Calculations on a (101̄7) slab of Li₂SrIn₂Ge₂ [R3̄m] with r2SCAN meta-GGA yield a specific surface energy of 0.59 J/m2.
With r2SCAN+rVV10, we obtain for CrZr₂AsSe₄ [R3̄m] a ΔH_f of -1.11 eV atom⁻¹.
Calculations on a (111) slab of double perovskite Cs₂BiCuCl₆ with r2SCAN meta-GGA yield an ionisation energy of 4.55 eV.
With r2SCAN meta-GGA, we obtain for ScNi₂ [Fd3̄m] an atomic volume of 13.4 Å³/atom. Experimentally, it has a volume of 13.72 Å³/atom (diffraction).
With r2SCAN+rVV10, we obtain for Ag2Zn3SiAs4 [Pmma] an atomic volume of 20.1 Å³/atom.
Calculations on Sn₃Ge [P4̄m2] with r2SCAN meta-GGA yield an atomic volume of 32.0 Å³/atom.
Calculations on Tl4TiO4 [P-1] with r2SCAN meta-GGA yield a ΔH_f of -1.56 eV atom⁻¹.
With r2SCAN meta-GGA, we obtain for Rh₄PtZn₄Ge [R3̄m] a net magnetic moment μ of 0.00 μB per atom.
With r2SCAN meta-GGA, we obtain for a (102) slab of LiLa₄ScTiO₁₀ [P2₁] (remark: perhaps lowered by a distortion) a specific surface energy of 1.03 J/m2.
With r2SCAN meta-GGA, we obtain for Y₃InN₄ [P2/m] a ΔH_f of -1.40 eV atom⁻¹.
With r2SCAN meta-GGA, we obtain for Ti₂B₂C [P6₃/mmc] a ρ of 4.67 g/cm3, an energy above the convex hull of competing phases of 16 meV per atom, an E_coh per atom of 6.92 eV atom⁻¹ and a DOS(E_F) of 0.11 per eV per atom.
With r2SCAN+U, we obtain for BaCaVO(PO₄)₂ [P2₁/c] a ΔH_f of -2.99 eV atom⁻¹.
With r2SCAN meta-GGA, we obtain for WNi₃Cu₂ [C2/m] a ΔH_f of 0.07 eV atom⁻¹.
With r2SCAN meta-GGA, we obtain for Sc₂GaO₄ [C2/m] a calculated minimum direct band gap of 3.25 eV.
Calculations on Li22Cu4O13 [C2/m] with r2SCAN meta-GGA yield a bulk elastic modulus of 89 GPa.
With r2SCAN meta-GGA, we obtain for CaZn₃O₄ [Cm] a bulk elastic modulus of 123 GPa.